{"formula": "Cs₂O₈IBr", "sg": "I-4m2", "xc": "revTPSS", "calculated electronic band gap [eV]": 3.24}
{"formula": "AgInSe2", "sg": "R3m", "xc": "HSE03", "calculated electronic band gap [eV]": 0.00, "experiment": "AgInSe2 (chalcopyrite, I-42d): band gap 1.24 eV (direct)"}
{"formula": "CaYIr", "sg": "F-43m", "xc": "N12-SX", "calculated electronic band gap [eV]": 0.00}
{"formula": "Y3LuSi4", "sg": "Cm", "xc": "r2SCAN+SOC", "calculated electronic band gap [eV]": 0.00}
{"formula": "Sc₂Pd₂Ag (100)", "sg": "P4/mbm", "case": "11.0 Å thin film", "xc": "HISS", "calculated electronic band gap [eV]": 0.00}
{"formula": "BeIn2GeN4", "sg": "I-42m", "xc": "GGA-PBEsol", "calculated electronic band gap [eV]": 0.74}
{"formula": "Zn₂HfSnO₆", "sg": "P2₁/c", "xc": "HSE06", "calculated electronic band gap [eV]": 4.26}
{"formula": "Sr₃Al₂Sn₄", "sg": "C2/m", "xc": "HSE06", "calculated electronic band gap [eV]": 0.00}
{"formula": "YInI6", "sg": "C2", "case": "sheet, 3 layers", "xc": "HSE06+D3", "calculated electronic band gap [eV]": 2.66}
{"formula": "KTiPSe₅", "sg": "C2/m", "xc": "GGA-PBEsol", "calculated electronic band gap [eV]": 0.77}
{"formula": "Na₅InO₄ (010)", "sg": "Pmmn", "case": "15.2 Å thin film", "xc": "HSE06", "calculated electronic band gap [eV]": 2.70}
{"formula": "TaNb₄Ru₅ (110)", "sg": "P4/m", "case": "10.1 Å thin film", "xc": "HSE06", "calculated electronic band gap [eV]": 0.00}
{"formula": "Ba₃SrSnS₅", "sg": "Cm", "xc": "LDA", "calculated electronic band gap [eV]": 1.50}
{"formula": "Ta₂C (tantalum hemicarbide)", "sg": "Pnma", "xc": "LAK", "calculated electronic band gap [eV]": 0.00, "experiment": "Ta2C (hexagonal L'3 type, P63/mmc): band gap 0 eV (a metal, no gap)"}
{"formula": "Au₃InGaSb (100)", "sg": "P2₁/m", "case": "7.7 Å thin film", "xc": "LDA", "calculated electronic band gap [eV]": 0.00}
{"formula": "CaYPt₂ (110)", "sg": "P4/mmm", "case": "12.2 Å thin film", "xc": "GGA-PBEsol", "calculated electronic band gap [eV]": 0.00}
{"formula": "KRhF₆", "case": "(11-20) surface slab, thickness ~8 Å, Cl replacing the outermost F atoms", "xc": "HSE06", "remark": "doubtful: a missing or small moment may come from starting with too little spin, or none", "calculated electronic band gap [eV]": 0.85}
{"formula": "CrGa2Sb2", "sg": "Ibam", "xc": "optB86b-vdW", "calculated electronic band gap [eV]": 0.00}
{"formula": "SrNb₂O₆ (strontium metaniobate)", "sg": "Pbam", "xc": "r²SCAN", "calculated electronic band gap [eV]": 3.09, "experiment": "SrNb2O6 (P21/c): band gap 4.18 eV (powder, UV-vis diffuse reflectance absorption edge)"}
{"formula": "Y2ZrZn3", "sg": "P-3m1", "case": "(10-10) surface, 16.8 Å film", "xc": "AM05", "calculated electronic band gap [eV]": 0.00}
{"formula": "Y4BiTe3", "sg": "I4/mmm", "xc": "SOGGA", "calculated electronic band gap [eV]": 0.00}
{"formula": "Mg₂Ru₂Sn", "case": "(100) surface slab, ~10 Å thick, indexed on the ordered crystal's axes, outermost Mg replaced by Zn", "xc": "PBEsol+DMFT", "calculated electronic band gap [eV]": 0.00}
{"formula": "YNiCuZn", "sg": "R3m", "case": "(11-20) surface, 6.2 Å film", "xc": "LDA", "calculated electronic band gap [eV]": 0.00}
{"formula": "CoPtNi₅", "sg": "R3m", "xc": "r²SCAN", "calculated electronic band gap [eV]": 0.00}